DFT results

Compound, Symmetry, Theory, Remark, Result, lab value
AgPdSc4, F-43m, r2SCAN, -, volume-normalised absorption cross-section of a small spherical particle in water over 400–700 nm 19 μm²/μm³; volume-normalised absorption cross-section of a small spherical particle in water over 700–1350 nm 5.2 μm²/μm³, -
Cu4RhTa, F-43m, r2SCAN, -, minimum Cu–Cu interatomic distance 2.36 Å; nearest-neighbour Rh–Cu distance 2.78 Å; nearest-neighbour Ta–Cu distance 2.78 Å, -
O6PmRhTe, P-31c, r2SCAN shifted to the HSE06 gap, -, refractive index for 589 nm light polarised normal to the c axis 2.16; index of refraction for c-polarized light (589 nm) 2.01, -
AlCuIrNb, F-43m, r2SCAN with spin–orbit coupling, -, valence-band spin splitting 0.00 meV; spin-splitting parameter α of the valence band 0.10 eV Å; energy separation of the spin-split conduction bands 0.00 meV, -
Ni4Si2Sr, I4/mcm, r2SCAN, -, V/N 14.0 Å3/atom, -
CuInZrSe2S, Cmcm, r2SCAN, -, nearest-neighbour Cu–S distance 2.32 Å; nearest-neighbour Cu–Se distance 2.41 Å; nearest-neighbour Zr–S distance 2.61 Å; nearest-neighbour In–S distance 3.13 Å, -
Ba4AlIr2O10, Cmc21, HSE06, -, largest sphere-integrated Ir moment magnitude 0.57 μ_B; largest sphere-integrated O moment magnitude 0.13 μ_B, -
BaCoFeP2, I-4m2, r2SCAN, "metallic, and in good metals electrons carry most of the heat", B/G 1.32; speed of sound (longitudinal) 4.90 km s⁻¹; shear-wave speed c_s 3.01 km s⁻¹; average sound velocity 3.32 km s⁻¹; Θ_D 375 K; theoretical minimum κ_L 0.87 W/m-K, -
IrOSc3, Pm-3m, r2SCAN, -, position of the reflectivity dip 540 nm; R at the reflectance dip 44 %, -
Ni4P2Tm, P4_2/mnm, r2SCAN, -, interband part of Im ε(ω) at a photon energy of 3 eV 9.7; interband part of Im ε(ω) at a photon energy of 5 eV 7.6, -
GaLiPd, P-3m1, r2SCAN, -, interband part of Im ε(ω) at a photon energy of 3 eV 8.6; interband part of Im ε(ω) at a photon energy of 5 eV 4.7, -
AuMnSb, F-43m, r2SCAN, -, largest local spin moment inside an integration sphere 4.35 μ_B, ordered moment 4.2 μB (for Mn)
AsBa2SbZn, P2_1/m, r2SCAN+rVV10, -, electron effective mass m* 0.44 m₀, -
CaCo(CO3)2, R-3, r2SCAN+U, -, heat of formation -2.02 eV per atom, -
Au3Ca2Cu, Fmmm, r2SCAN, -, real part of the dielectric function at 633 nm -7.5; ε″(633 nm) 9.8, -
KGa, Pnma, r2SCAN, -, DOS at the Fermi level 0.27 per eV per atom, -
Ca2GaPt2Zn3, Cm, r2SCAN, -, interband part of Im ε(ω) at a photon energy of 0.5 eV 76; interband part of Im ε(ω) at a photon energy of 0.75 eV 47; interband part of Im ε(ω) at a photon energy of 1 eV 33; interband part of Im ε(ω) at a photon energy of 1.25 eV 28; interband part of Im ε(ω) at a photon energy of 1.5 eV 25; interband part of Im ε(ω) at a photon energy of 2 eV 15, -
Ca2Ge3Zn5, Ibam, r2SCAN, -, product of resistivity and electron mean free path along the least favourable axis 90.9 ×10⁻¹⁶ Ω m², -
C20H16Cl6N4O4, P-1, r2SCAN+rVV10, -, C 2p electron count per atom (filled states) 2.5; C 2p-band center vs. VBM (occupied states) -6.04 eV; H 1s electron count per atom (filled states) 0.6; H 1s-band center vs. VBM (occupied states) -7.21 eV; O 2p electron count per atom (filled states) 4.6; O 2p-band center vs. VBM (occupied states) -3.73 eV, -
CaFe2(PO4)2, C2/c, HSE06, -, largest sphere-integrated Fe moment magnitude 3.46 μ_B, -
BiPt2O4, I41/a, r2SCAN, -, DOS at the Fermi level 0.31 per eV per atom, -
wurtzite CoO, P6_3mc, r2SCAN+U, -, magnetic moment per atom 0.00 Bohr magnetons per atom, -
Co4HfIn, F-43m, r2SCAN with spin–orbit coupling, -, spin magnetization μ₀M 0.89 T, -
ZnMnP2O7, P-1, r2SCAN+U, -, energy offset ΔE to the next same-spin valence band 0.07 eV, -